InAu2BiSb2(11-20) surface (R3m), 7.0 Å thick film
functional: GGA-PBE
DOS near EF (about ±0.2 eV): 0.440 states/eV per atom

Mo3SeS5 (Cm), sheet, 2 layers
functional: SCAN
remark: doubtful
ionization energy: 5.27 eV

ZnV2O6 (C2)
functional: LDA
calculated max. energy gap near EF: 2.387 eV
calculated E_gap (HOMO-LUMO): 2.387 eV
expt.: ZnV2O6 (C2/m): band gap 2.09 eV (powder, diffuse reflectance)

K5Cl3Br2(100) surface (C2/m), 6.6 Å thick film
functional: HSE06@PBE
calculated energy band gap: 4.44 eV

NbW2S4Se2 (Cm), atomically thin sheet, 2-layer stack
functional: r2SCAN+rVV10
remark: doubtful
work function φ: 5.98 eV

NiAgCu2(10-10) surface (P-3m1), 6.9 Å thick film
functional: GGA-PBE
work function φ: 4.75 eV

ε-Ti2N (P42/mnm), (100) surface, 9.9 Å film
functional: GGA-PBE
avg. NN distance rNN: 2.054 Å
film thickness measured between the outermost atomic centers: 8.881 Å
separation of the closest pair of atoms: 1.977 Å

MgCdZn2O4 (P3m1)
functional: HSE06@PBE
calculated max. energy gap near EF: 2.059 eV
calculated E_gap (HOMO-LUMO): 2.059 eV

InS, atomically thin sheet
functional: revPBE+D3(BJ)
CBM depth below vacuum: 4.50 eV

InGa4P5 (Cm), neutral missing phosphorus atom (site 3 of 5), 30-atom supercell, elemental reference states
functional: GGA-PBEsol
remark: doubtful
E_form: 3.30 eV

SiGeO4(010) surface (Cmmm), 15.5 Å thick film
functional: rigid-ion Morse (force field)
surface energy per unit area: 1.89 J/m^2

Al3PAs2 (Imm2), cadmium at the aluminum position (next to 2 As and 2 P), sublattice concentration 1/15
functional: rSCAN
remark: doubtful: it includes the strain energy of another functional's geometry
ΔE_sub: 1.89 eV

wurtzite AlN (P63mc), C substituting for N, under -0.5% of biaxial strain in the (0001) plane, 25% C
functional: GGA-PBEsol
lattice parameter a: 3.098 Å
length of lattice vector c: 5.215 Å
mean distance between the dopant and its 4 nearest neighbours: 1.998 Å
per-atom volume change ΔV/V0: 4.332 %

Ni2In3 (P-3m1), neutral missing indium atom (6-fold site), 30-atom host supercell
functional: GGA-PBEsol
avg. 1NN radial relaxation around the defect (+ outward, − inward): 0.064 Å
maximum host-atom displacement Δr_max: 0.218 Å

YSc2InN4 (R3m)
functional: r²SCAN
calculated max. energy gap near EF: 1.127 eV
calculated E_gap (HOMO-LUMO): 1.127 eV

GaBAs2(11-20) surface (R3m), 11.2 Å thick film
functional: GGA-PBE
ionization energy: 4.71 eV

ScYO3 (Cm)
functional: HSE06
calculated energy band gap: 5.54 eV
expt.: ScYO3 (amorphous): band gap 6.0 eV (film)

Mo2SSe3 (P3m1), neutral Se-on-Mo antisite (next to 6 Se), 24-atom cell, from the pure elements
functional: PBE+D3(BJ)
E_form: 5.27 eV

Hf2Zr2S3Se5 (P3m1)
functional: MACE-MPA-0+D3(BJ) (machine-learned potential)
bulk elastic modulus: 36 GPa

InAlO3 (R32)
functional: LDA
static dielectric constant κ: 12.4

MgScGe2(010) surface (Amm2), 4.0 Å thick film
functional: GGA-PBE
calculated energy band gap: 0.00 eV

hcp Y (P63/mmc), (10-10) surface, 15.6 Å film
functional: LDA
DOS near EF (about ±0.2 eV): 2.010 states/eV per atom

Ga2AlP2As (P3m1), (11-20) surface, 5.9 Å film
functional: HSE06@PBE
calculated energy band gap: 0.99 eV

CdZnTe2 (P3m1), neutral zinc on the tellurium site (next to 1 Cd and 3 Zn), 36-atom host supercell
functional: r2SCANh
calculated E_gap (HOMO-LUMO): 0.918 eV
net spin magnetisation per cell: 2 μB
maximum local spin moment: 0.203 μB

Si2GeSn (R3m), (11-20) surface, 8.2 Å film, hydrogen-capped
functional: r²SCAN
remark: doubtful: it includes the strain energy of another functional's geometry
excess energy per unit surface area vs. the bulk and free H2 molecules: 0.196 J/m^2

Ge3Sn2SiN8 (Pm)
functional: GGA-PBEsol
calculated energy band gap: 1.43 eV

WCr2Si6 (C222)
functional: GGA-PBEsol
softest optical mode frequency at q = 0 (negative if unstable): 172.1 cm^-1

W4MoS10 (Cm), neutral H interstitial, 30-atom cell, from the pure elements
functional: PET-OMat-S (machine-learned potential)
remark: doubtful: it includes the strain energy of another functional's geometry
E_form: 0.94 eV

WC-type TaC(11-20) surface (P-6m2), 6.0 Å thick film
functional: GGA-PBEsol
surface energy per unit area: 2.86 J/m^2
expt.: TaC (phase not stated): mean surface energy 1.29 J/m² (1373 K)

ZrTa4C5 (C2/m), molybdenum at the tantalum position (site 2 of 2), sublattice concentration 1/12
functional: r2SCAN+SOC
DOS near EF (about ±0.4 eV): 0.267 states/eV per atom

GaS (P63mc), sheet, 2 layers
functional: PBE+D3(BJ)
CBM depth below vacuum: 3.85 eV

ZrTi4N5(001) surface (Immm), 7.6 Å thick film
functional: GGA-PBE
DOS near EF (about ±0.2 eV): 0.559 states/eV per atom